Calculated properties

orthorhombic Ni<sub>3</sub>(AsO<sub>4</sub>)<sub>2</sub> by r²SCAN+U → thermal-conductivity-weighted median phonon mean free path Λ<sub>50</sub> at 300 K (Boltzmann transport, r2SCAN with Hubbard U) 80.4 nm, four-phonon contribution to the total scattering rate of heat-carrying phonons at 300 K (BTE, r2SCAN+U) 2.7 %
ScAlCO in P63mc by HSE06 → frequency of the most intense IR-active phonon with the HSE06 hybrid functional 607 1/cm, IR intensity of the strongest mode (HSE06) 2623 km/mol per formula unit, HSE06 total integrated infrared absorption intensity per unit volume 129.81 km/mol per Å³, strongest IR line intensity normalized to the sum of all IR intensities, calculated with HSE06 44 %, highest Γ-point phonon frequency without LO–TO splitting (HSE06) 834 1/cm
InSe<sub>3</sub> in P1 by perturbation theory (r²SCAN) → electronic contribution to the dielectric constant as entered in AMSET 8.1
forsterite (Mg2SiO4) in Pnma by r²SCAN+U (remark: without LO-TO splitting) → highest phonon wavenumber at q = 0 (without LO–TO splitting) 986 1/cm [experimental value: highest zone-centre phonon 987 cm⁻¹ (single crystal, infrared reflectivity)]
Ba3Ag2 in R-3 by r²SCAN+rVV10, from the Fermi surface → average plasma frequency ω<sub>p</sub> 1.74 eV
Li3Nb12O31 in Pm by r2SCAN → cell volume per atom 12.8 Å3/atom
baddeleyite-type NbON in P2<sub>1</sub>/c by r²SCANh (remark: without LO-TO splitting) → highest phonon wavenumber at q = 0 (without LO–TO splitting) 826 1/cm
Cs<sub>2</sub>PbO<sub>3</sub> in Cmcm by r2SCAN → cell volume per atom 22.6 Å3/atom
BeCdSi<sub>2</sub>P<sub>4</sub> in I-4 by HSE06 → theoretical smallest valence-to-conduction band separation at the same k-point 2.05 eV
InAlN<sub>2</sub> in Pmc2<sub>1</sub> by HSE06 → theoretical smallest valence-to-conduction band separation at the same k-point 2.56 eV, mass per unit volume 5.56 g cm⁻³, E<sub>compound</sub> − E<sub>competing</sub> phases 78 meV per atom [experimental value: Al0.5In0.5N (alloy, wurtzite, P63mc): optical gap 2.56 eV (film, sputtered on sapphire, degenerate n-type 10^20-10^21 cm-3, Burstein-Moss shifted)]
Fe9O10 in P-1 by r²SCAN+U → bulk modulus B 165 GPa
CuS<sub>2</sub> in Pnnm by r²SCAN+rVV10 → width of the transparency window above the lowest plasmon 0.00 eV, hyperbolic window width ΔE 0.00 eV, CIELAB chroma C*<sub>ab</sub> 40, L* value 46, a* (CIE 1976 L*a*b*) 39, colour coordinate b* -9
Ag<sub>4</sub>Bi<sub>2</sub>O<sub>5</sub> in Pnna by r2SCAN → κ<sub>L</sub> along the highest-κ direction at 300 K (r2SCAN, BTE) 1.15 W/(m·K)
Ca<sub>5</sub>Ge<sub>2</sub>N<sub>6</sub> in C2/c by r2SCAN → theoretical energy gap 2.53 eV
CuCd2AlTe4 in I-42m by r²SCAN+rVV10 → a-axis lattice thermal conductivity at 300 K (r2SCAN, phonon BTE) 4.55 W/(m·K), b-axis κ<sub>l</sub> at T = 300 K obtained by solving the BTE with the r²SCAN functional 4.55 W/(m·K), lattice thermal conductivity along the c axis at 300 K (BTE, r2SCAN) 3.62 W/(m·K), Λ at κ<sub>cum</sub>/κ<sub>L</sub> = 0.5 (r2SCAN phonon BTE, 300 K) 95.5 nm, isotopically pure average lattice thermal conductivity at 300 K (r2SCAN, BTE) 4.30 W/(m·K), 4-phonon to total scattering rate ratio for heat-carrying modes (phonon BTE, r2SCAN, 300 K) 18.3 %
CrRu3 in P63/mmc by G0W0@r²SCAN → hot-electron lifetime at 2 eV (G0W0) 6.9 fs, G0W0 electron inelastic mean free path at 2 eV 1.76 nm, G0W0 electron inelastic mean free path at 5 eV 1.4 nm, inelastic lifetime τ of 2 eV holes in the G0W0 approximation 5.0 fs, hole λ<sub>inel</sub> (2 eV, G₀W₀) 1.5 nm